{"compound": "SrNi₂Rh", "space_group": "R3̄m", "method": "r²SCAN", "plasma frequency ω_p [eV]": 3.06, "Fermi-surface rms average of v_F [×10⁵ m/s]": 1.90, "product of electrical resistivity ρ and carrier mean free path λ [×10⁻¹⁶ Ω m²]": 17.4, "smallest intraband plasma frequency [eV]": 1.51, "maximum Drude plasma frequency [eV]": 3.59, "resistivity scaling figure of merit ρλ for the best axis [×10⁻¹⁶ Ω m²]": 12.3}
{"compound": "CeCu₂Ge₂", "space_group": "I4/mmm", "method": "r²SCAN", "plasma frequency ω_p [eV]": 3.22, "Fermi-surface rms average of v_F [×10⁵ m/s]": 4.69, "product of electrical resistivity ρ and carrier mean free path λ [×10⁻¹⁶ Ω m²]": 22.9, "smallest intraband plasma frequency [eV]": 2.93, "maximum Drude plasma frequency [eV]": 3.36, "resistivity scaling figure of merit ρλ for the best axis [×10⁻¹⁶ Ω m²]": 21.6, "measured": "CeCu2Ge2 (I4/mmm): plasma energy = 5.28 eV (film, 295 K, FTIR transmission up to 7000 cm-1)"}
{"compound": "SrCuSi", "space_group": "P6̄m2", "method": "r²SCAN", "plasma frequency ω_p [eV]": 4.90, "Fermi-surface rms average of v_F [×10⁵ m/s]": 6.42, "product of electrical resistivity ρ and carrier mean free path λ [×10⁻¹⁶ Ω m²]": 14.7, "smallest intraband plasma frequency [eV]": 1.69, "maximum Drude plasma frequency [eV]": 5.89, "resistivity scaling figure of merit ρλ for the best axis [×10⁻¹⁶ Ω m²]": 10.7}
{"compound": "Li₃AgHg", "space_group": "C2/c", "method": "r²SCAN", "plasma frequency ω_p [eV]": 6.34, "Fermi-surface rms average of v_F [×10⁵ m/s]": 9.26, "product of electrical resistivity ρ and carrier mean free path λ [×10⁻¹⁶ Ω m²]": 11.8, "smallest intraband plasma frequency [eV]": 5.59, "maximum Drude plasma frequency [eV]": 6.78, "resistivity scaling figure of merit ρλ for the best axis [×10⁻¹⁶ Ω m²]": 10.4}
{"compound": "La₃IrIn₂", "space_group": "Cmmm", "method": "r²SCAN", "plasma frequency ω_p [eV]": 3.47, "Fermi-surface rms average of v_F [×10⁵ m/s]": 3.87, "product of electrical resistivity ρ and carrier mean free path λ [×10⁻¹⁶ Ω m²]": 17.3, "smallest intraband plasma frequency [eV]": 2.46, "maximum Drude plasma frequency [eV]": 4.64, "resistivity scaling figure of merit ρλ for the best axis [×10⁻¹⁶ Ω m²]": 10.6}
{"compound": "La₆SnSb", "space_group": "P4/mmm", "method": "r²SCAN", "plasma frequency ω_p [eV]": 4.15, "Fermi-surface rms average of v_F [×10⁵ m/s]": 4.11, "product of electrical resistivity ρ and carrier mean free path λ [×10⁻¹⁶ Ω m²]": 12.3, "smallest intraband plasma frequency [eV]": 3.89, "maximum Drude plasma frequency [eV]": 4.28, "resistivity scaling figure of merit ρλ for the best axis [×10⁻¹⁶ Ω m²]": 11.6}
{"compound": "La₃FeIn₃Ge₂", "space_group": "P6̄2m", "method": "r²SCAN", "plasma frequency ω_p [eV]": 1.63, "Fermi-surface rms average of v_F [×10⁵ m/s]": 2.54, "product of electrical resistivity ρ and carrier mean free path λ [×10⁻¹⁶ Ω m²]": 48.7, "smallest intraband plasma frequency [eV]": 1.49, "maximum Drude plasma frequency [eV]": 1.87, "resistivity scaling figure of merit ρλ for the best axis [×10⁻¹⁶ Ω m²]": 37.0}
{"compound": "HfPd₆Cu₅", "space_group": "Cmmm", "method": "r²SCAN", "plasma frequency ω_p [eV]": 4.65, "Fermi-surface rms average of v_F [×10⁵ m/s]": 5.96, "product of electrical resistivity ρ and carrier mean free path λ [×10⁻¹⁶ Ω m²]": 14.6, "smallest intraband plasma frequency [eV]": 4.14, "maximum Drude plasma frequency [eV]": 4.93, "resistivity scaling figure of merit ρλ for the best axis [×10⁻¹⁶ Ω m²]": 13.2}
{"compound": "LaNi", "space_group": "Cmcm", "method": "r²SCAN", "plasma frequency ω_p [eV]": 4.43, "Fermi-surface rms average of v_F [×10⁵ m/s]": 4.72, "product of electrical resistivity ρ and carrier mean free path λ [×10⁻¹⁶ Ω m²]": 12.3, "smallest intraband plasma frequency [eV]": 3.25, "maximum Drude plasma frequency [eV]": 5.27, "resistivity scaling figure of merit ρλ for the best axis [×10⁻¹⁶ Ω m²]": 9.07}
{"compound": "Y₂Pd₃AuAl₄", "space_group": "P4̄m2", "method": "r²SCAN", "plasma frequency ω_p [eV]": 5.19, "Fermi-surface rms average of v_F [×10⁵ m/s]": 5.66, "product of electrical resistivity ρ and carrier mean free path λ [×10⁻¹⁶ Ω m²]": 10.9, "smallest intraband plasma frequency [eV]": 4.30, "maximum Drude plasma frequency [eV]": 5.59, "resistivity scaling figure of merit ρλ for the best axis [×10⁻¹⁶ Ω m²]": 9.38}
{"compound": "Ti₃MoIr₂", "space_group": "P4/mmm", "method": "r²SCAN", "plasma frequency ω_p [eV]": 3.18, "Fermi-surface rms average of v_F [×10⁵ m/s]": 2.93, "product of electrical resistivity ρ and carrier mean free path λ [×10⁻¹⁶ Ω m²]": 16.7, "smallest intraband plasma frequency [eV]": 2.72, "maximum Drude plasma frequency [eV]": 3.38, "resistivity scaling figure of merit ρλ for the best axis [×10⁻¹⁶ Ω m²]": 14.1}
{"compound": "ScZr₆Fe₂", "space_group": "C2/m", "method": "r²SCAN", "plasma frequency ω_p [eV]": 2.54, "Fermi-surface rms average of v_F [×10⁵ m/s]": 2.47, "product of electrical resistivity ρ and carrier mean free path λ [×10⁻¹⁶ Ω m²]": 20.4, "smallest intraband plasma frequency [eV]": 1.65, "maximum Drude plasma frequency [eV]": 3.36, "resistivity scaling figure of merit ρλ for the best axis [×10⁻¹⁶ Ω m²]": 12.4}
{"compound": "La₃Cu₂In₉", "space_group": "Immm", "method": "r²SCAN", "plasma frequency ω_p [eV]": 3.40, "Fermi-surface rms average of v_F [×10⁵ m/s]": 4.97, "product of electrical resistivity ρ and carrier mean free path λ [×10⁻¹⁶ Ω m²]": 23.2, "smallest intraband plasma frequency [eV]": 2.59, "maximum Drude plasma frequency [eV]": 3.81, "resistivity scaling figure of merit ρλ for the best axis [×10⁻¹⁶ Ω m²]": 18.5}
{"compound": "MgRh₂Al₂", "space_group": "P4/mbm", "method": "r²SCAN", "plasma frequency ω_p [eV]": 5.23, "Fermi-surface rms average of v_F [×10⁵ m/s]": 7.45, "product of electrical resistivity ρ and carrier mean free path λ [×10⁻¹⁶ Ω m²]": 14.0, "smallest intraband plasma frequency [eV]": 4.50, "maximum Drude plasma frequency [eV]": 5.56, "resistivity scaling figure of merit ρλ for the best axis [×10⁻¹⁶ Ω m²]": 13.1}
{"compound": "Ti₃PS₃", "space_group": "I4₁32", "method": "r²SCAN", "plasma frequency ω_p [eV]": 1.02, "Fermi-surface rms average of v_F [×10⁵ m/s]": 1.56, "product of electrical resistivity ρ and carrier mean free path λ [×10⁻¹⁶ Ω m²]": 82.7}
{"compound": "Sr2MgAl", "space_group": "Fm-3m", "method": "r²SCAN", "plasma frequency ω_p [eV]": 4.12, "Fermi-surface rms average of v_F [×10⁵ m/s]": 5.57, "product of electrical resistivity ρ and carrier mean free path λ [×10⁻¹⁶ Ω m²]": 17.0}
{"compound": "CsCaMn₂Br₈", "space_group": "P3̄", "method": "r²SCAN+U+rVV10", "plasma frequency ω_p [eV]": 0.81, "Fermi-surface rms average of v_F [×10⁵ m/s]": 1.00, "product of electrical resistivity ρ and carrier mean free path λ [×10⁻¹⁶ Ω m²]": 83.2, "smallest intraband plasma frequency [eV]": 0.73, "maximum Drude plasma frequency [eV]": 0.84, "resistivity scaling figure of merit ρλ for the best axis [×10⁻¹⁶ Ω m²]": 78.4}
{"compound": "LaCo₂Ge₂", "space_group": "I4/mmm", "method": "r²SCAN", "plasma frequency ω_p [eV]": 3.16, "Fermi-surface rms average of v_F [×10⁵ m/s]": 3.20, "product of electrical resistivity ρ and carrier mean free path λ [×10⁻¹⁶ Ω m²]": 17.0, "smallest intraband plasma frequency [eV]": 2.89, "maximum Drude plasma frequency [eV]": 3.65, "resistivity scaling figure of merit ρλ for the best axis [×10⁻¹⁶ Ω m²]": 13.3}
{"compound": "MnFe2", "space_group": "C2/m", "method": "r²SCAN", "plasma frequency ω_p [eV]": 2.52, "Fermi-surface rms average of v_F [×10⁵ m/s]": 2.14, "product of electrical resistivity ρ and carrier mean free path λ [×10⁻¹⁶ Ω m²]": 19.1, "smallest intraband plasma frequency [eV]": 1.60, "maximum Drude plasma frequency [eV]": 3.03, "resistivity scaling figure of merit ρλ for the best axis [×10⁻¹⁶ Ω m²]": 13.4}
{"compound": "Ba₂RhPdIn₄", "space_group": "Amm2", "method": "r²SCAN", "plasma frequency ω_p [eV]": 3.71, "Fermi-surface rms average of v_F [×10⁵ m/s]": 5.57, "product of electrical resistivity ρ and carrier mean free path λ [×10⁻¹⁶ Ω m²]": 21.0, "smallest intraband plasma frequency [eV]": 3.63, "maximum Drude plasma frequency [eV]": 3.84, "resistivity scaling figure of merit ρλ for the best axis [×10⁻¹⁶ Ω m²]": 19.4}
{"compound": "ordered Sr₂.₅Ca₀.₅Zn₂", "space_group": "P4/mmm", "method": "r²SCAN", "plasma frequency ω_p [eV]": 3.64, "Fermi-surface rms average of v_F [×10⁵ m/s]": 4.60, "product of electrical resistivity ρ and carrier mean free path λ [×10⁻¹⁶ Ω m²]": 19.5, "smallest intraband plasma frequency [eV]": 3.07, "maximum Drude plasma frequency [eV]": 3.90, "resistivity scaling figure of merit ρλ for the best axis [×10⁻¹⁶ Ω m²]": 16.8}
{"compound": "Ni₂B", "space_group": "Fm3̄m", "method": "r²SCAN", "plasma frequency ω_p [eV]": 6.27, "Fermi-surface rms average of v_F [×10⁵ m/s]": 5.70, "product of electrical resistivity ρ and carrier mean free path λ [×10⁻¹⁶ Ω m²]": 8.49}
{"compound": "In6SnBi", "space_group": "P4/mmm", "method": "r²SCAN", "plasma frequency ω_p [eV]": 7.74, "Fermi-surface rms average of v_F [×10⁵ m/s]": 11.6, "product of electrical resistivity ρ and carrier mean free path λ [×10⁻¹⁶ Ω m²]": 10.1, "smallest intraband plasma frequency [eV]": 7.06, "maximum Drude plasma frequency [eV]": 8.06, "resistivity scaling figure of merit ρλ for the best axis [×10⁻¹⁶ Ω m²]": 9.57}
{"compound": "Ti₅NbZn₆", "space_group": "Immm", "method": "r²SCAN", "plasma frequency ω_p [eV]": 3.54, "Fermi-surface rms average of v_F [×10⁵ m/s]": 3.75, "product of electrical resistivity ρ and carrier mean free path λ [×10⁻¹⁶ Ω m²]": 15.4, "smallest intraband plasma frequency [eV]": 2.49, "maximum Drude plasma frequency [eV]": 4.71, "resistivity scaling figure of merit ρλ for the best axis [×10⁻¹⁶ Ω m²]": 8.40}